Computed values

Crystal; Symmetry; Functional; E_f [eV/atom]; measured
MgCdTi2O6; R3; r2SCAN; -2.88; -
Nb₂CS MAX phase; -; r2SCAN; -0.94; -
BaCa2Br6; P-31m; r2SCAN; -2.37; -
Zr2CoGe2; C2/m; r2SCAN; -0.76; -
LiCaCoF6; P-31c; r2SCAN; -3.10; -
Hf₆C₅O; C2/m, No. 12; r2SCAN; -1.42; -
FeCs₃O₃; P2₁/c, No. 14; r2SCAN; -1.55; -
In₇Pd₃; Im3̄m, No. 229; r2SCAN; -0.46; formation enthalpy -430 kJ/mol (at 300 K, by direct drop calorimetry)
Ni₄Cu₃TmO₁₂; Im3̄, No. 204; r2SCAN; -1.31; -
O3-FeNaO₂; -; r2SCAN+U; -1.80; formation enthalpy -698 kJ/mol (trigonal, 298 K)
hexagonal Li₂O₂; P6₃/mmc, No. 194; r2SCAN+rVV10; -1.57; formation enthalpy -636 kJ/mol (298 K)
Ni₃Fe₅; Cmmm, No. 65; r2SCAN; -0.05; -
SnNa₂Br₄; Cmmm, No. 65; r2SCAN+rVV10; -1.36; -
Sr2CrOsO6; R-3; r2SCAN; -2.43; -
NiMnSi; Pnma, No. 62; r2SCAN; -0.53; -
MnCo₂Si; P4/mmm, No. 123; r2SCAN; -0.41; MnCo2Si (Fm-3m): formation enthalpy -169.6 kJ/mol (powder, 298 K, high-temperature direct synthesis calorimetry)